DFT results

Within DFT-r2SCAN, tetragonal ordered W$_{0.5}$Mo$_{0.5}$Ge$_{0.25}$Si$_{1.75}$ in P4mm, #99 (+2.4% biaxial strain in (001), no Poisson relaxation) is found to have a density of states within about 0.4 eV of the Fermi energy of 0.102 states/eV per atom and a mean biaxial stress (tension positive) of 11.43 GPa. hexagonal SiC in P$\bar{6}$m2, #187 was studied in r2SCAN+rVV10, where its average electron effective mass equals 0.42 m_e. Measurements on SiC (α, wurtzite, P63mc) find an electron mass of 0.6 m_e. cubic CaTaO$_3$ in Pm$\bar{3}$m, #221 (+1.5% axial strain in the [110] direction) was studied in LAK, where its density of states within about 0.2 eV of the Fermi energy equals 0.233 states/eV per atom. Within DFT-PBE, orthorhombic Hf$_2$ZrNbO$_8$ in Pmm2, #25 (under uniaxial strain of +1.5% in the [100] direction, other dimensions fixed) is found to have a strain energy E$_s$ of 2.656 meV/atom and an applied uniaxial stress (σ > 0 for tension) of 5.253 GPa. Within GW (G₀W₀@PBEsol), orthorhombic Sn$_2$AsF in Pmn2$_1$, #31 is found to have a calculated minimum direct energy gap of 1.069 eV. Within PBE0@PBE, tetragonal ordered Ba$_{0.5}$Ca$_{0.5}$SnO$_3$ in P4/mmm, #123 ((001) plane strained biaxially by -2.4%) is found to have a calculated E$_g$ of 4.63 eV. Within DFT-PBE, InGaPAs in Cm (-2.25% biaxial strain in the (001) plane, other dimensions held) is found to have a strain energy E$_s$ of 12.09 meV/atom and a mean biaxial stress (tension positive) of -3.538 GPa. A two-dimensional crystal of PbGeS$_2$Se$_2$ (biaxial in-plane strain ε = +2.4%) was studied in DFT-PBEsol, where its density of states within about 0.2 eV of the Fermi energy equals 0.299 states/eV per atom. Within DFT-PBEsol, orthorhombic ordered In$_{0.75}$Ga$_{0.25}$P in Pmm2, #25 is found to have an average volume per atom of 24.0 Å³ per atom. InGaO$_3$ II was studied in GW (G₀W₀@PBEsol), where its calculated E$_g$ equals 2.93 eV. Experiment gives InGaO3 (β-Ga2O3 type, C2/m) a band gap of 3.3 eV (approximate). orthorhombic TaNb$_2$BiO$_{10}$ in Amm2, #38 was studied in DFT-PBE (remark: without LO-TO splitting), where its highest Γ-point phonon frequency equals 927 cm-1. Within PET-OMat-S+D3(BJ) (machine-learned potential), monoclinic SbSeS in C2/m, #12 is found to have a formation energy from the elements of -0.27 eV atom⁻¹. cubic Na$_3$AgO in Pm$\bar{3}$m, #221 ((001) plane strained biaxially by -2.4%) was studied in DFT-PBEsol, where its lowest zone-center optical phonon frequency (negative if imaginary) equals 89.80 cm-1. Within DFT-PBE, WNbMo2 in Imm2 is found to have a density of states within about 0.2 eV of the Fermi energy of 0.467 states/eV per atom and a Fermi-surface average of v$_F$ of 7.571 10⁵ m/s. MnPtFe6 in P4/mmm was studied in DFT-PBEsol (remark: doubtful), where its crystallographic density D$_x$ equals 10.79 g cm⁻³, its average distance from each atom to its closest neighbor equals 2.462 Å, its lattice parameter along the a axis equals 3.549 Å, its length of lattice vector c equals 7.148 Å and its avg. NN distance at the Fe site (12 neighbors) equals 2.516 Å. Within PBE+SOC, tetragonal ZnSiSb$_2$ in P4/mmm, #123 is found to have a density of states within about 0.2 eV of the Fermi energy of 0.454 states/eV per atom. Within SevenNet-l3i5 (machine-learned potential), full-Heusler FeNi$_2$Si (remark: without LO-TO splitting) is found to have a highest Γ-point phonon frequency of 235 cm-1. Within DFT-PBEsol, orthorhombic InNiAu$_2$Sn$_2$ in Immm, #71 is found to have a lowest zone-center optical phonon frequency (negative if imaginary) of 43.29 cm-1. A two-dimensional crystal of LiBiBr$_4$ (biaxial in-plane strain ε = +1%) was studied in GLLB-SC, where its average electron effective mass equals 0.45 m_e. Within PET-OMAD-S (machine-learned potential), a two-dimensional crystal of BiAsSe$_2$Te (biaxial in-plane strain ε = -1%) is found to have a strain energy E$_s$ of 1.201 meV/atom and a mean in-plane 2D stress (positive = tensile) of -0.699 N/m. Within HSE03, hexagonal ZrWS$_4$ in P$\bar{6}$m2, #187 is found to have a calculated E$_g$ of 0.00 eV. Within DFT-r2SCAN, zinc-blende ZnS in F-43m (+1.2% biaxial strain in the (001) plane) is found to have an average electron effective mass of 0.18 m_e. Experiment gives unstrained ZnS (F-43m) an electron mass of 0.2 m_e (infrared cyclotron resonance in pulsed fields). Within DFT (LDA), tetragonal PbCd$_4$S$_4$Se in I$\bar{4}$m2, #119 ((100) plane strained biaxially by -3%) is found to have an average volume per atom of 25.8 Å³ per atom. Within SCAN, RuPtS4 in Cmmm is found to have a density of states within about 0.2 eV of the Fermi energy of 0.811 states/eV per atom.